| Crystal | Space group | System | expt. | Method | Remark | Result |
|---|---|---|---|---|---|---|
| LiScCl4 | P2/m | - | - | HSE06+D3 | - | mean distance from the Cl site to its 3 nearest neighbours 2.530 Å |
| AlGaAsN | P3m1 | - | - | GGA-PBEsol | - | transverse speed of sound in a polycrystal 2.758 km/s; elastic Debye temperature 362.0 K |
| corundum-type diindium trioxide | R-3c | ε_biax = -0.75% in the (11-20) plane | unstrained In2O3 (R-3c): highest zone-centre phonon = 590.3 cm⁻¹ (powder, room-temperature Raman scattering) | GGA-PBEsol | without LO-TO splitting | top optical phonon 596 cm⁻¹ |
| Bi2BaTe4 | R-3m | - | - | rVV10 | - | bulk modulus 33 GPa |